First-principles data

1. ordered Sn0.75Ge0.25O (P2_1): LDA directional harmonic mean hole mass ⟨1/m_h*⟩⁻¹ 1.911 m0
2. ordered Cd0.5Zn0.5Te (P3m1), ε_biax = +2% in the (0001) plane: PBE directional harmonic mean hole mass ⟨1/m_h*⟩⁻¹ 0.171 m0, E_strained − E_unstrained 5.272 meV per atom, mean in-plane stress σ_∥ (positive = tensile) 1.339 GPa
3. zinc-blende GaAs (F-43m): PW91 directional harmonic mean hole mass ⟨1/m_h*⟩⁻¹ 0.067 m0; vs observed: hole mass 0.51 m_e (300 K)
4. BaSrHf2O6 (Amm2): LDA (remark: doubtful) directional harmonic mean hole mass ⟨1/m_h*⟩⁻¹ 1.196 m0
5. ordered In0.5Al0.5N (P3m1): PBE directional harmonic mean hole mass ⟨1/m_h*⟩⁻¹ 0.447 m0
6. KIF2 (R-3m): PBE+D3(BJ) directional harmonic mean hole mass ⟨1/m_h*⟩⁻¹ 2.325 m0
7. ZnSiCl6 (P3): PBE (remark: doubtful) directional harmonic mean hole mass ⟨1/m_h*⟩⁻¹ 4.391 m0
8. Ca3NAs (Pnma): PBEsol directional harmonic mean hole mass ⟨1/m_h*⟩⁻¹ 0.246 m0
9. ZnSiN2 (R-3m), sheared by +5.4% between the [0001] and [11-20] axes: LDA directional harmonic mean hole mass ⟨1/m_h*⟩⁻¹ 0.645 m0, E_strained − E_unstrained 6.945 meV per atom, shearing stress (τ) 4.819 GPa
10. SnBiSbTe4, isolated sheet, in-plane strain: +1.5%, biaxial: GLLB-SC directional harmonic mean hole mass ⟨1/m_h*⟩⁻¹ 0.764 m0
11. perovskite CdSnO3, uniaxial [010] strain of +1.5%: r²SCAN directional harmonic mean hole mass ⟨1/m_h*⟩⁻¹ 2.057 m0, E_strained − E_unstrained 1.721 meV per atom, uniaxial stress σ (positive in tension) 3.223 GPa
12. MgZn2Se3 (P3m1): PBEsol directional harmonic mean hole mass ⟨1/m_h*⟩⁻¹ 0.333 m0, isotropic shear modulus μ (Hill approximation) 22.36 GPa, Young's modulus E in the Hill approximation 59.48 GPa, C11 91.13 GPa, C12 44.91 GPa
13. vacancy-ordered double perovskite Cs2TeCl6 (Fm-3m), uniaxial [110] strain of -1%: GLLB-SC (remark: doubtful) directional harmonic mean hole mass ⟨1/m_h*⟩⁻¹ 2.287 m0
14. GaTaAs2Br2 (Pm): r2SCAN+rVV10 directional harmonic mean hole mass ⟨1/m_h*⟩⁻¹ 0.597 m0
15. ordered Sn0.5Si0.5O2 (C2), ε_biax = -2.4% in the (010) plane: mBJ directional harmonic mean hole mass ⟨1/m_h*⟩⁻¹ 3.617 m0
16. ordered WSe1.75Te0.25 (P3m1), biaxially strained by +3% in the (0001) plane, cell otherwise fixed: GFN1-xTB (tight binding) directional harmonic mean hole mass ⟨1/m_h*⟩⁻¹ 0.682 m0, E_strained − E_unstrained 20.04 meV per atom, mean in-plane stress σ_∥ (positive = tensile) 5.323 GPa
17. wurtzite ZnS (P63mc), +1.5% uniaxial strain along [1-100]: LDA directional harmonic mean hole mass ⟨1/m_h*⟩⁻¹ 0.471 m0, E_strained − E_unstrained 1.218 meV per atom, uniaxial stress σ (positive in tension) 1.389 GPa; vs observed: unstrained ZnS (P63mc): hole mass 1.4 m_e (along c, top)
18. Ga2Al2GeO8 (C2/m): PBE directional harmonic mean hole mass ⟨1/m_h*⟩⁻¹ 3.550 m0
19. ordered ScTa0.5Nb0.5O4 (P2): LDA (remark: doubtful) directional harmonic mean hole mass ⟨1/m_h*⟩⁻¹ 2.708 m0
20. ordered Li3OCl0.5Br0.5 (P4/mmm): r2SCAN+D4 (remark: doubtful) directional harmonic mean hole mass ⟨1/m_h*⟩⁻¹ 1.152 m0
21. tetragonal BaTiO3 (P4mm), +0.8% uniaxial strain along [001]: r²SCAN (remark: doubtful) directional harmonic mean hole mass ⟨1/m_h*⟩⁻¹ 1.291 m0
22. Cs4WSO6 (P3): PBE directional harmonic mean hole mass ⟨1/m_h*⟩⁻¹ 1.849 m0
23. Sn2BiNbO6 (Amm2): PBEsol (remark: doubtful) directional harmonic mean hole mass ⟨1/m_h*⟩⁻¹ 0.720 m0
24. NaLiH2 (P4/mmm), -2% biaxial strain in the (001) plane: PBEsol directional harmonic mean hole mass ⟨1/m_h*⟩⁻¹ 0.628 m0, E_strained − E_unstrained 2.681 meV per atom, mean in-plane stress σ_∥ (positive = tensile) -1.544 GPa
25. LaAlSi2O7 (C2): revTPSS directional harmonic mean hole mass ⟨1/m_h*⟩⁻¹ 1.619 m0
26. ordered Mo0.75W0.25Se2 (Imm2), biaxially strained by +3.6% in the (010) plane, cell otherwise fixed: PBE+D3(BJ) directional harmonic mean hole mass ⟨1/m_h*⟩⁻¹ 0.782 m0, E_strained − E_unstrained 33.29 meV per atom, mean in-plane stress σ_∥ (positive = tensile) 7.119 GPa
27. ordered LaGa0.5Al0.5O3 (P4/mbm): PBE+D3(BJ) directional harmonic mean hole mass ⟨1/m_h*⟩⁻¹ 1.429 m0
28. Ba2TiSnO6 (P4/mmm), uniaxially strained by +2.4% along [001], zero transverse strain: SCAN (remark: doubtful) directional harmonic mean hole mass ⟨1/m_h*⟩⁻¹ 1.181 m0
29. InAl3O6 (R-3): r²SCAN directional harmonic mean hole mass ⟨1/m_h*⟩⁻¹ 1.960 m0, isotropic shear modulus μ (Hill approximation) 114.9 GPa, Young's modulus E in the Hill approximation 287.9 GPa, C11 433.3 GPa, C12 143.5 GPa
30. ordered NaGa0.5Al0.5O2 (C2/m): rSCAN (remark: doubtful) directional harmonic mean hole mass ⟨1/m_h*⟩⁻¹ 1.515 m0
31. HfSiC2 (P6_3mc): PBE+SOC directional harmonic mean hole mass ⟨1/m_h*⟩⁻¹ 0.422 m0
32. ordered Cs0.5Na0.5F (R-3m): revPBE (remark: doubtful) directional harmonic mean hole mass ⟨1/m_h*⟩⁻¹ 2.671 m0